Simulation summary

Within DFT-PBE, SnSi4C5 in I-4m2 is found to have a cell length a of 3.188 Å, a unit cell dimension c of 22.70 Å, a crystallographic density Dx of 4.192 g/cm³, a ⟨dNN⟩ of 1.934 Å, a minimum first-shell distance around C of 1.899 Å and a d_max from C to its first coordination shell of 2.135 Å.
Within DFT-PBE, Fe3GaO6 in R3 is found to have a cell length a of 5.047 Å, a unit cell dimension c of 13.82 Å, a crystallographic density Dx of 5.444 g/cm³ and a ⟨dNN⟩ of 1.938 Å.
Within DFT-PBE, VFe2Ni in R-3m is found to have a ΔEf of -0.10 eV atom⁻¹.
C15 CaRh2 (7.5 GPa) was studied in PET-OMat-S (machine-learned potential), where its lowest optical phonon frequency at Γ (imaginary shown as negative) equals 76.58 cm^-1.
Within hybrid DFT (HSE06), Re4STe7 in P3m1 (remark: doubtful) is found to have a magnetic moment of 0.25 Bohr magnetons per atom.
Within r²SCAN+D3(BJ), MgCdZn2S4 in P3m1 (uniaxial strain ε = +1.5% along [11-20]) is found to have a computed band gap of 2.05 eV.
Within r²SCAN+D3(BJ), SiPCl in P1 (+1.6% uniaxial strain along [001]) is found to have a cell length a of 5.443 Å, a lattice parameter b of 5.416 Å, a unit cell dimension c of 6.261 Å, a crystallographic density Dx of 1.975 g/cm³, a ⟨dNN⟩ of 2.077 Å and a minimum first-shell distance around Si of 2.051 Å.
Within DFT (r2SCAN), Ru11Rh in Pmm2 is found to have a volume per atom of 13.5 Å^3/atom.
CsLiO in P6_3/mmc was studied in MACE-MPA-0 (machine-learned potential), where its VRH shear modulus G equals 20.38 GPa, its Young's modulus (Voigt–Reuss–Hill average) equals 51.47 GPa, its C11 equals 70.77 GPa, its C12 equals 27.84 GPa, its C13 equals 11.74 GPa and its C33 equals 81.23 GPa.
Within DFT (LDA), W3GeSi5 in Cm is found to have a ΔEf of -0.35 eV atom⁻¹.
Within LAK, Cd4AsPCl2 in P1 (remark: doubtful: it includes the strain energy of another functional's geometry) is found to have a total energy minus that of the Pm configuration in which 46% of pairs are unlike of -55.02 meV atom⁻¹.
Within GFN1-xTB (tight binding), MgCdGa4O8 in F-43m (uniaxial strain ε = +1% along [110]) is found to have a volume per atom of 11.6 Å^3/atom.
Within r²SCAN+D3(BJ), H12CuSnN2O6 in P-1 is found to have a d_max from Sn to its first coordination shell of 2.094 Å.
rhombohedral antimony(III) iodide in R-3 was studied in PBE+D3, where its volume per atom equals 42.2 Å^3/atom. Experimentally, it has a volume of 42.20 Å³/atom (diffraction).
Within PBE+D3(BJ), demicheleite-(I) (bismuth sulfide iodide) (uniaxial [010] strain of +3%, laterally clamped) is found to have a ⟨dNN⟩ of 2.817 Å, a minimum first-shell distance around I of 3.228 Å and a d_max from I to its first coordination shell of 3.228 Å.
Li2AgSb in Cmcm (+0.8% isotropic strain within the (001) plane) was studied in HSE06@PBE, where its computed band gap equals 0.62 eV.
Within MACE-MPA-0 (machine-learned potential), a 2D form of ScSbSe2Te (remark: without LO-TO splitting) is found to have a maximum zone-center phonon frequency (no LO-TO splitting) of 271 cm^-1.
Within rigid-ion Morse (force field), GeSi2O6 in C2 (uniaxial strain ε = +2.4% along [001]) is found to have a strain energy of 1.753 meV atom⁻¹ and a uniaxial stress σ (positive in tension) of 1.700 GPa.
SnGe3Se3Te in Pm (uniaxial strain ε = +0.75% along [010]) was studied in DFT (LDA), where its computed Eg (direct) equals 0.548 eV.
Within HSE06@PBE, PbCdSb4O12 in P-31m is found to have a computed band gap of 2.97 eV.
CaF2 in Fm-3m (+0.5% biaxial strain in the (111) plane) was studied in DFT (r2SCAN), where its hole conductivity effective mass (directional harmonic mean) equals 1.983 m0, its strain energy equals 0.280 meV atom⁻¹ and its mean biaxial stress (tension positive) equals 0.682 GPa.
Within DFT (r2SCAN), YV3ZnO8 in Cc is found to have a magnetic moment of 0.31 Bohr magnetons per atom.
Within DFT-PBE, MgMnSe2 in P-4m2 (remark: doubtful) is found to have a hole conductivity effective mass (directional harmonic mean) of 1.365 m0.
Within DFT (LDA), V2C in P-3m1 is found to have a volume per atom of 10.3 Å^3/atom. Measurements on V2C (Pbcn) find a volume of 10.99 Å³/atom (diffraction).